Calculated properties

NbZrO4 in P-4m2, +1% biaxial strain in the (100) plane by GGA-PBE → unit-cell edge length c 5.226 Å, crystal density 6.087 g/cc, average nearest-neighbor distance 2.054 Å, shortest Nb–neighbor distance in the first coordination shell 2.032 Å, longest center-to-vertex distance in the Nb coordination polyhedron 2.051 Å, strain perpendicular to the (100) plane -0.718 %
tetragonal Al$_2$Au intermetallic in #140 by GGA-PBEsol (remark: doubtful) → unit-cell edge length c 5.341 Å
tetragonal ordered Sn$_{0.0625}$Ge$_{0.0625}$Si$_{0.875}$ in #111, uniaxial [100] strain of -1.5% by GGA-PBEsol → unit-cell edge length c 11.07 Å, crystal density 2.913 g/cc, average nearest-neighbor distance 2.370 Å, shortest Ge–neighbor distance in the first coordination shell 2.380 Å, longest center-to-vertex distance in the Ge coordination polyhedron 2.380 Å, mean strain normal to the load axis 0.446 %
Co4GeSi3 in R3, +2% uniaxial strain along [11-20] by r²SCAN → unit-cell edge length c 7.673 Å, crystal density 7.418 g/cc, average nearest-neighbor distance 2.308 Å, shortest Ge–neighbor distance in the first coordination shell 2.335 Å, longest center-to-vertex distance in the Ge coordination polyhedron 2.806 Å, mean strain normal to the load axis -0.530 %
monoclinic titanium chloride (TiCl$_4$) in #15 by PBE+D3(BJ) → unit-cell edge length c 5.940 Å, crystal density 2.523 g/cc, average nearest-neighbor distance 2.256 Å, cell angle beta (conventional cell) 90.43 deg; vs expt.: TiCl4 (phase not stated): density 2.06 g/cm³ (194 K, solid)
orthorhombic lead zirconium titanium oxide (Pb$_3$ZrTi$_2$O$_9$) in #25, biaxial ε$_∥$ = +3%, (010) plane by r²SCAN (remark: doubtful) → unit-cell edge length c 4.450 Å
hexagonal VReIr$_6$ intermetallic in #187, biaxial ε$_∥$ = +1.5%, (10$\bar{1}$0) plane by GGA-PBE → unit-cell edge length c 4.443 Å, crystal density 19.77 g/cc, average nearest-neighbor distance 2.723 Å, shortest V–neighbor distance in the first coordination shell 2.722 Å, longest center-to-vertex distance in the V coordination polyhedron 2.788 Å, strain perpendicular to the (10$\bar{1}$0) plane -0.933 %
TiNb2MoCo8 in P-4m2, -1% biaxial strain in the (100) plane by GGA-PBE → unit-cell edge length c 6.611 Å, crystal density 9.045 g/cc, average nearest-neighbor distance 2.462 Å, shortest Nb–neighbor distance in the first coordination shell 2.700 Å, longest center-to-vertex distance in the Nb coordination polyhedron 2.917 Å, strain perpendicular to the (100) plane 0.766 %
NbNi9Al2 in P4/mmm, -1.5% uniaxial strain along [100] by GGA-PBEsol → unit-cell edge length c 10.62 Å, crystal density 8.368 g/cc, average nearest-neighbor distance 2.482 Å, shortest Nb–neighbor distance in the first coordination shell 2.511 Å, longest center-to-vertex distance in the Nb coordination polyhedron 2.551 Å, mean strain normal to the load axis 0.566 %
tetragonal tungsten germanide (WGe$_2$) in #139, biaxial ε$_∥$ = -0.5%, (100) plane by GGA-PBEsol → unit-cell edge length c 8.155 Å, crystal density 12.28 g/cc, average nearest-neighbor distance 2.668 Å, shortest W–neighbor distance in the first coordination shell 2.688 Å, longest center-to-vertex distance in the W coordination polyhedron 2.748 Å, strain perpendicular to the (100) plane 0.337 %; vs expt.: unstrained WGe2 (I4/mmm): a = 3.32, c = 8.192 Å (powder, diffraction); unstrained WGe2 (MoSi2 type, I4/mmm): density 12.1 g/cm³ (X-ray density, Ge-rich limit of homogeneity range, X-ray powder diffraction)
tetragonal lead mercury tin telluride (Pb$_2$HgSn$_2$Te$_5$) in #99 by r²SCAN → unit-cell edge length c 16.06 Å, crystal density 7.793 g/cc, average nearest-neighbor distance 3.098 Å, shortest Hg–neighbor distance in the first coordination shell 2.880 Å, longest center-to-vertex distance in the Hg coordination polyhedron 3.177 Å
trigonal ordered ZrS$_{0.5}$Se$_{1.5}$ in #156 by PBE+D3(BJ) (remark: doubtful) → unit-cell edge length c 12.42 Å
CuPt-ordered Ga2PAs in R3m, +1.5% uniaxial strain along [11-20] by GGA-PBE → unit-cell edge length c 19.45 Å, crystal density 4.541 g/cc, average nearest-neighbor distance 2.412 Å, shortest P–neighbor distance in the first coordination shell 2.387 Å, longest center-to-vertex distance in the P coordination polyhedron 2.433 Å
Ba2TiSnO6 in P4/mmm, +2% biaxial strain in the (100) plane by GGA-PBEsol → unit-cell edge length c 4.149 Å, crystal density 6.518 g/cc, average nearest-neighbor distance 2.173 Å, shortest O–neighbor distance in the first coordination shell 1.971 Å, longest center-to-vertex distance in the O coordination polyhedron 2.091 Å, strain perpendicular to the (100) plane -1.159 %
rhombohedral Be$_3$Ti intermetallic in #166, uniaxial [11$\bar{2}$0] strain of +2.4% by GGA-PBEsol → unit-cell edge length c 21.03 Å, crystal density 3.058 g/cc, average nearest-neighbor distance 2.251 Å, shortest Be–neighbor distance in the first coordination shell 2.127 Å, longest center-to-vertex distance in the Be coordination polyhedron 2.291 Å, mean strain normal to the load axis -0.468 %; vs expt.: unstrained Be3Ti (NbBe3 type, R-3m): a = 4.49, c = 21.32 Å; unstrained Be3Ti (R-3m): density 3.008 g/cm³ (X-ray density)
hexagonal lithium bromide (LiBr) in #194, biaxial ε$_∥$ = -3%, (10$\bar{1}$0) plane by GGA-PBE → unit-cell edge length c 6.261 Å, crystal density 3.610 g/cc, average nearest-neighbor distance 2.688 Å, shortest Li–neighbor distance in the first coordination shell 2.688 Å, longest center-to-vertex distance in the Li coordination polyhedron 2.767 Å, strain perpendicular to the (10$\bar{1}$0) plane 1.942 %; vs expt.: unstrained LiBr (Fm-3m): density 3464 kg/m³, or 3.464 g/cm³ (298 K)
tetragonal Fe$_4$Co$_3$Pt intermetallic in #123, biaxial ε$_∥$ = +1%, (100) plane by GGA-PBE → unit-cell edge length c 2.909 Å, crystal density 10.09 g/cc, average nearest-neighbor distance 2.472 Å, shortest Pt–neighbor distance in the first coordination shell 2.605 Å, longest center-to-vertex distance in the Pt coordination polyhedron 2.939 Å, strain perpendicular to the (100) plane -1.488 %
TiMoC in P3m1, +2.4% biaxial strain in the (10-10) plane by GGA-PBE → unit-cell edge length c 4.945 Å
tetragonal ordered Ta$_{0.75}$Nb$_{0.25}$C in #139, uniaxial [100] strain of -1.5% by GGA-PBEsol → unit-cell edge length c 8.914 Å, crystal density 13.10 g/cc, average nearest-neighbor distance 2.187 Å, shortest Nb–neighbor distance in the first coordination shell 2.187 Å, longest center-to-vertex distance in the Nb coordination polyhedron 2.240 Å, mean strain normal to the load axis 0.186 %
trigonal ordered Hg$_{0.25}$Zn$_{0.75}$S in #156, biaxial ε$_∥$ = -1%, (10$\bar{1}$0) plane by GGA-PBEsol → unit-cell edge length c 12.70 Å, crystal density 5.327 g/cc, average nearest-neighbor distance 2.333 Å, shortest Hg–neighbor distance in the first coordination shell 2.485 Å, longest center-to-vertex distance in the Hg coordination polyhedron 2.497 Å, strain perpendicular to the (10$\bar{1}$0) plane 0.979 %
SiSn in R-3m, +2% biaxial strain in the (11-20) plane by GGA-PBEsol → unit-cell edge length c 21.11 Å, crystal density 4.406 g/cc, average nearest-neighbor distance 2.491 Å, shortest Si–neighbor distance in the first coordination shell 2.370 Å, longest center-to-vertex distance in the Si coordination polyhedron 2.634 Å, strain perpendicular to the (11$\bar{2}$0) plane -1.036 %
tetragonal strontium lanthanum copper oxide (SrLa$_2$Cu$_2$O$_6$) in #139, uniaxial [100] strain of -1% by GGA-PBEsol → unit-cell edge length c 19.75 Å, crystal density 6.812 g/cc, average nearest-neighbor distance 2.112 Å, shortest O–neighbor distance in the first coordination shell 1.894 Å, longest center-to-vertex distance in the O coordination polyhedron 2.310 Å, mean strain normal to the load axis 0.263 %; vs expt.: unstrained SrLa2Cu2O6 (I4/mmm): a = 3.86, c = 19.89 Å
tetragonal magnesium tin oxide (MgSnO$_2$) in #99 by rVV10 (remark: doubtful) → unit-cell edge length c 4.763 Å
rhombohedral AuBiAsBr in #160, uniaxial [1$\bar{1}$00] strain of +0.8% by PBE+D3(BJ) → unit-cell edge length c 19.90 Å, crystal density 8.607 g/cc, average nearest-neighbor distance 2.813 Å, shortest Bi–neighbor distance in the first coordination shell 2.936 Å, longest center-to-vertex distance in the Bi coordination polyhedron 3.302 Å, mean strain normal to the load axis -0.336 %